Computed values

According to SevenNet-l3i5 (machine-learned potential), NbSe2 [Pa-3] (at 3 GPa) has a volume of 22.0 Å³/atom. When NbSe2 (P-6m2) at ambient pressure is measured, the volume is 21.56 Å³/atom (diffraction).

At the SevenNet-0 (machine-learned potential) level, Rb2PbO3 [Cmcm] shows a lowest optical phonon at the zone centre (negative if imaginary) of -66.98 cm⁻¹.

According to DFT-PBEsol, Ge-III has a shear modulus (Hill average) of 47.08 GPa, a Young's modulus (Hill average) of 112.0 GPa, an energy relative to the lonsdaleite structure of 85.10 meV/atom, a Poisson's ratio (Hill average) of 0.189 and a Vickers hardness (empirical estimate) of 7.110 GPa. In experiments on Ge (Fd-3m), the shear modulus is 54.5 GPa (isotropic aggregate from single-crystal elastic constants), the Young's modulus is 132 GPa, the Poisson's ratio is 0.207 (isotropic average of measured elastic constants) and the microindentation hardness is 7.8 GPa.

According to PET-MAD-S 1.6 (machine-learned potential), CsSrF3 [R-3c] has a volume of 21.5 Å³/atom.

At the DFT (LDA) level, Ti2WVSi4 [Pmmm] shows a calculated band gap of 0.00 eV.

At the PET-OMAD-S+D3(BJ) (machine-learned potential) level, ScAlO3 [R32] (+1% uniaxial strain along [0001]) shows a volume of 9.9 Å³/atom. Experiment gives unstrained ScAlO3 (Pnma) a volume of 9.30 Å³/atom (293 K, diffraction).

According to DFT-r2SCAN, Zn3InGaO6 [R3m] has a volume of 12.2 Å³/atom.

According to WC, NbNiSi [F-43m] has a density of states within about 0.2 eV of the Fermi level of 0.923 states/eV per atom and a mean Fermi velocity of 3.151 10⁵ m/s.

At the SevenNet-0+D3(BJ) (machine-learned potential) level, Sr2ZrPbO6 [Amm2] shows an energy of formation of -2.53 eV/atom.

At the DFT-r2SCAN level, YCrO3 [R-3c] (-1% biaxial strain in the (0001) plane) shows a largest spin moment on one atom of 2.749 μB. When unstrained YCrO3 (orthorhombic perovskite, Pnma) is measured, the ordered moment is 3 μB (for Cr, neutron diffraction).

According to DFT-r2SCAN, Cd3ZnSe2Te2 [P3m1] (remark: without LO-TO splitting) has a top optical phonon of 216 cm-1.

According to DFT-PBE, half-Heusler TiFeSb (remark: doubtful) has a density of states within about 0.2 eV of the Fermi level of 0.654 states/eV per atom, a mean Fermi velocity of 2.741 10⁵ m/s, a spin polarisation near the Fermi level of -77.72 %, a shear modulus (Hill average) of 56.41 GPa, a Young's modulus (Hill average) of 144.3 GPa and an elastic constant C11 of 187.4 GPa.

According to DFT (LDA), simple cubic Sb (started as R-3m) has a volume of 28.4 Å³/atom. Measurements on it find a volume of 31.55 Å³/atom (diffraction).

At the PET-OMAD-S (machine-learned potential) level, Ag3Cu3Sn2 [Pm] shows a shear modulus (Hill average) of 28.59 GPa and a Young's modulus (Hill average) of 78.34 GPa.

According to SevenNet-0 (machine-learned potential), Ag2Co7Sn2Bi [P3m1] has a volume of 14.6 Å³/atom.

According to optB88-vdW, MnFeNi [P3m1] (-2.25% uniaxial strain along [0001], other dimensions held) has a density of states within about 0.2 eV of the Fermi level of 1.328 states/eV per atom, a mean Fermi velocity of 2.734 10⁵ m/s, an energy relative to the unstrained cell of 8.482 meV/atom and a uniaxial stress, positive in tension of -11.76 GPa.

According to DFT-PBEsol, MAX-phase Ti2AlN (-3% biaxial strain in the (0001) plane, other dimensions held) has a density of states within about 0.2 eV of the Fermi level of 0.432 states/eV per atom, an energy relative to the unstrained cell of 32.12 meV/atom and a mean in-plane stress, positive in tension of -14.19 GPa.

According to SevenNet-l3i5 (machine-learned potential), AgTe2Se [I4/mmm] (-3% uniaxial strain along [001]) has an energy relative to the unstrained cell of 7.248 meV/atom and a uniaxial stress, positive in tension of -2.954 GPa.

According to DFT-PBEsol, CaZrNi4Ge4 [C2/m] (-1% biaxial strain in the (100) plane) has a volume of 15.1 Å³/atom.

At the PBE+D3(BJ) level, Bi2Pd [I4/mmm] (-3.6% uniaxial strain along [110], other dimensions held) (remark: without LO-TO splitting) shows a top optical phonon of 116 cm-1.

At the LAK level, a sheet of ZrMo2O8 (+2% biaxial strain in its plane) shows an ionization energy of 9.13 eV.

According to PET-OMat-S (machine-learned potential), K2NiO2 [I4/mmm] (-1% biaxial strain in the (001) plane) has a lowest optical phonon at the zone centre (negative if imaginary) of 92.93 cm⁻¹.

At the PET-OMat-S (machine-learned potential) level, cubic SrZrO3 shows a volume of 14.5 Å³/atom. Experiment gives SrZrO3 (Pnma) a volume of 13.79 Å³/atom (diffraction).

At the r2SCAN+rVV10 level, Cd2Zn2S3Se [P3m1] (+1.5% biaxial strain in the (0001) plane) shows an energy relative to the unstrained cell of 3.506 meV/atom and a mean in-plane stress, positive in tension of 1.606 GPa.

At the DFT-PBEsol level, CdZn3S4 [P3m1] shows a lattice constant a of 3.855 Å, a lattice constant c of 12.77 Å, a density of 4.413 g/cm³ and a mean distance to the nearest neighbour of 2.342 Å.

At the DFT-PBEsol level, LaCu2 [P6/mmm] (at 1 GPa) shows a calculated band gap of 0.00 eV.

At the DFT-PBEsol level, LiNb2AgO6 [R32] (+1% uniaxial strain along [0001]) shows a volume of 11.4 Å³/atom.

According to DFT-r2SCAN, Hf3Ti2MoN6 [Pm] has a density of states within about 0.4 eV of the Fermi level of 0.363 states/eV per atom.

According to DFT-PBEsol, Ge2InSb3Se8 [C222] (on the lattice of Ge2BiSb3Se8) has a density of states within about 0.4 eV of the Fermi level of 0.294 states/eV per atom.

According to DFT-PBE, BaZrO3 [Cmmm] (on the lattice of PbZrO3) has a mean distance to the nearest neighbour of 2.269 Å and a mean distance from the Ba site to its 5 nearest neighbours of 2.962 Å.

According to MACE-MPA-0 (machine-learned potential), PtBi4 [P4/nbm] has a volume of 29.0 Å³/atom.

According to AM05, NaLuTi2O6 [Amm2] (at 5 GPa) (remark: doubtful: the k-points may have missed a band edge, or a crossing of bands) has a mean electron mass of 1.53 m_e.